Task: estimate the PBEsol result for As₂AuBa₂Li [P6̄m2] ((101̄0)-plane biaxial strain: +2%).
Answer: computed Eg 0.0 eV

Task: estimate the HSE12s+SOC result for BrI₂ [C2] (+2% uniaxial strain parallel to [010]).
Answer: computed Eg 1.9 eV

Task: estimate the HSE06 result for GeHf₂O₈Zr [I4̄].
Answer: computed Eg 6.0 eV

Q: What does HSE06 give for ordered Ba₀.₅Ca₀.₅Sr₂InO [I4/mmm] (+3.38% [001]/[100] shear strain)?
A: The computed Eg is 0.0 eV.

Task: estimate the HSE06 result for AuNi₃Sn₂ [P6/mmm].
Answer: computed Eg 0.0 eV

Q: What does HSE06 give for SeV₃ [Pm3̄n] (keeping the Nb₃Se lattice)?
A: The computed Eg is 0.0 eV.

Experimentally, GaTe0.5Se0.5 (alloy, monoclinic, C2/m) has a band gap of 1.8 eV (nanostructure, photoluminescence).
Q: What does GW (G0W0@r2SCAN) give for ordered GaTe₀.₅Se₀.₅ [R3m]?
A: The computed Eg is 1.4 eV.

Task: estimate the r2SCAN+rVV10 result for ordered SnPbSTe₀.₅Se₀.₅ [Pm] (+1.2% uniaxial strain parallel to [100]).
Answer: computed Eg 0.8 eV

Q: What does r2SCAN+rVV10 give for NiO₃Sn [R3̄]?
A: The computed Eg is 1.8 eV.

Task: estimate the HSE06 result for AuFrSe [Cmcm].
Answer: computed Eg 2.2 eV

Q: What does r2SCAN give for HgZn3STe3 [P3m1] (+1.6% biaxial strain in the (10-10) plane)?
A: The computed Eg is 0.0 eV.

Q: What does TM give for hexagonal perovskite BaNiO₃?
A: The computed Eg is 1.5 eV.